Computed values

When the (001) facet of GeO₄Zr (#88) (10.5 Å slab) is calculated with DFT (PBE), the ionization energy is 7.5 eV.

When ordered Pd₂Ge₀.₅Si₀.₅ (#174) is calculated with r2SCAN meta-GGA, the volume is 15 Å³/atom.

We ran optB86b-vdW on the (110) surface of Ta2NbIr (Fm-3m) (9.0 Å film) and found that its density of states within about 0.2 eV of the Fermi level is 0.793 states/eV per atom.

We ran DFT (PBEsol) on the (010) facet of BrCsI₅RbSi (#44) (7.9 Å slab) and found that its electron affinity is 5.0 eV.

When the (010) surface of Mg2STe (Cm) (4.3 Å film) is calculated with PW91 (remark: doubtful: it includes the strain energy of another functional's geometry), the surface energy is 0.3 J/m2.

When H₃SnZr (#63) is calculated with DFT (PBE), the volume is 12 Å³/atom.

We ran DFT (PBEsol) on ordered Al₀.₇₅Ga₀.₂₅H₃ (#166) and found that its volume is 12 Å³/atom.

We ran DFT (PBEsol) on the (101̄0) facet of ordered ZnS₀.₅Se₀.₅ (#186) (13.4 Å slab) and found that its mean distance to the nearest neighbour is 2.311 Å, its distance between the film's outermost nuclei is 13.06 Å and its shortest distance between two atoms is 2.239 Å.

We ran DFT (PBEsol) on FeMnV₂ (#123) and found that its lattice constant a is 2.839 Å and its lattice constant c is 5.651 Å.

When Au on the Cd site (site 3 of 4) in Cd₆SSe₅ (#146) (substituted fraction x = 1/12) is calculated with DFT (PBEsol) (remark: doubtful: it includes the strain energy of another functional's geometry), the substitution energy is 2.4 eV.

When the (010) surface of CoNiGeSi (P21/m) (8.1 Å film) is calculated with DFT (PBE), the theoretical band gap is 0.0 eV.

We ran DFT (PBE) on the (010) surface of Ni2GeSi (Pmc21) (5.7 Å film) and found that its mean distance to the nearest neighbour is 2.286 Å, its distance between the film's outermost nuclei is 4.297 Å and its shortest distance between two atoms is 2.237 Å.

When a neutral Rb monovacancy in AgF₃Rb (#221) (35-atom supercell, elemental reference states) is calculated with r2SCAN meta-GGA, the defect formation energy is 5.1 eV.

When the (001) facet of NbSi₆W₂ (#12) (18.1 Å slab) is calculated with DFT-LDA, the density of states within about 0.2 eV of the Fermi level is 0.385 states/eV per atom.

When the (100) facet of Ge₃Si₂Sn (#119) (H-terminated 8.2 Å slab) is calculated with DFT (PBE), the electron affinity is 3.5 eV.

We ran DFT (PBEsol) on ordered BiOI₀.₇₅Br₀.₂₅ (#6) and found that its theoretical band gap is 1.9 eV. Experimentally, BiOI0.75Br0.25 (alloy, P4/nmm) has a band gap of 1.76 eV (diffuse-reflectance absorption edge).

We ran rVV10 on a neutral Th monovacancy in GaIrTh (#157) (cell size N_atoms = 27) and found that its density of states within about 0.4 eV of the Fermi level is 0.685 states/eV per atom.

When the (11-20) surface of AuCuSn2 (P-6m2) (4.2 Å film) is calculated with r2SCAN meta-GGA (remark: doubtful), the density of states within about 0.2 eV of the Fermi level is 0.392 states/eV per atom.

When a sheet of NbSSe (P63mc) (2 layers) is calculated with PBE+D3(BJ), the cleavage energy is 0.6 J/m2.

We ran HSE06@PBE on the (112̄0) facet of ordered In₀.₅Ga₀.₅P (#156) (6.1 Å slab) and found that its theoretical band gap is 1.8 eV. When bulk In0.5Ga0.5P (phase not stated) is measured, the band gap is 1.8 eV.

We ran DFT (PBEsol) on the (010) facet of NbO₅V (#8) (3.7 Å slab) and found that its surface energy is 0.5 J/m2.

We ran DFT (PBE) on ordered Cd₀.₅Zn₀.₅S (#156) and found that its volume is 23 Å³/atom.

When NaLiCl2 (P4/mmm) is calculated with PET-OMat-S (machine-learned potential) (remark: doubtful: the cell and its end members may not have kept one structure), the energy of mixing from NaCl and LiCl in the Fm-3m structure is 37.56 meV/atom.

We ran optB88-vdW on ordered W₀.₅Mo₀.₅SeTe (#156) and found that its theoretical widest gap near the Fermi level is 0.445 eV and its theoretical gap between filled and empty levels is 0.445 eV.

We ran DFT (PBEsol) on Sc6AlInN8 (P2) (remark: doubtful) and found that its mean electron mass is 0.33 m_e.

When ordered In₀.₄Ga₀.₂Al₀.₄As (#160) is calculated with DFT (PBEsol) (remark: doubtful: the gap is so narrow that the bands may be inverted), the mean electron mass is 0.03 m_e.

When the (112̄0) facet of CuGeN₄Sc₂ (#187) (5.1 Å slab) is calculated with DFT (PBEsol), the mean distance to the nearest neighbour is 1.917 Å, the distance between the film's outermost nuclei is 4.052 Å and the shortest distance between two atoms is 1.792 Å.

We ran DFT (PBEsol) on Al3GaAs4 (P-43m) and found that its energy of formation is -0.4 eV/atom.

When ordered PbS₀.₄Se₀.₆ (#12) is calculated with DFT (PBE), the shortest distance between two atoms is 3.011 Å.

We ran SevenNet-0 (machine-learned potential) on SiO2 (Pna21) and found that its energy of formation is -2.8 eV/atom. Experiment gives SiO2 (alpha, P3121) a formation enthalpy of -910.94 kJ/mol, or -3.1471 eV/atom (298 K).

We ran DFT (PBEsol) on neutral interstitial Ta in CNbTa (#156) (cell size N_atoms = 27) and found that its largest shift of a host atom is 2.271 Å.

When a neutral Si vacancy (site 8 of 9) in Si3C (P3m1) (36-atom cell, C-rich) is calculated with r2SCAN+rVV10 (remark: doubtful: it includes the strain energy of another functional's geometry), the defect formation energy is 0.2 eV.